Simulation summary

## Zr₂Ag₃ (space group P4/nmm, tetragonal), -2% biaxial strain in the (100) plane
r²SCAN results
remark: without LO-TO splitting
highest-frequency Γ mode without LO–TO splitting: 220 cm⁻¹

## zinc molybdate (space group I4₁/a, tetragonal), at 8 GPa
PET-OMat-S (machine-learned potential) results
remark: without LO-TO splitting
highest-frequency Γ mode without LO–TO splitting: 791 cm⁻¹
experiment: ZnMoO4 (P2/c) at ambient pressure: highest zone-centre phonon 878 cm⁻¹ (powder, FT-Raman)

## Sr2LaBiO6 (space group R-3)
GGA-PBEsol results
remark: without LO-TO splitting
highest-frequency Γ mode without LO–TO splitting: 620 cm⁻¹

## MoPt₂ (space group Immm, orthorhombic), -3% uniaxial strain along [010]
r²SCAN results
remark: without LO-TO splitting
highest-frequency Γ mode without LO–TO splitting: 187 cm⁻¹

## cadmium selenide (space group Fm3̄m, cubic)
optB86b-vdW results
remark: without LO-TO splitting
highest-frequency Γ mode without LO–TO splitting: 97 cm⁻¹
experiment: CdSe (wurtzite, P63mc): zone-centre TO phonon 172 cm⁻¹ (single crystal, E1)

## manganese aluminum boride MAB phase, +2% uniaxial strain along [100], other dimensions held
r²SCAN results
remark: without LO-TO splitting
highest-frequency Γ mode without LO–TO splitting: 886 cm⁻¹

## MoPtAl₂ (space group P4/mmm, tetragonal)
GGA-PBEsol results
remark: without LO-TO splitting
highest-frequency Γ mode without LO–TO splitting: 364 cm⁻¹

## AgInTe2O8 (space group C2/m), -1.5% biaxial strain in the (001) plane
PET-MAD-S 1.6 (machine-learned potential) results
remark: without LO-TO splitting
highest-frequency Γ mode without LO–TO splitting: 831 cm⁻¹

## In₅PAsSb₃ (space group R3m, rhombohedral)
GGA-PBEsol results
remark: without LO-TO splitting
highest-frequency Γ mode without LO–TO splitting: 292 cm⁻¹

## RbOsF6 (space group R-3m)
r²SCAN results
remark: without LO-TO splitting
highest-frequency Γ mode without LO–TO splitting: 680 cm⁻¹

## AuAlF₆ (space group R3̄, rhombohedral)
GGA-PBEsol results
remark: doubtful: the cells may be in different spin or electronic states, so their differences needn't come from the stated change; without LO-TO splitting
highest-frequency Γ mode without LO–TO splitting: 578 cm⁻¹

## Ag₂AuIn (space group P4/mmm, tetragonal)
HISS results
remark: without LO-TO splitting
highest-frequency Γ mode without LO–TO splitting: 147 cm⁻¹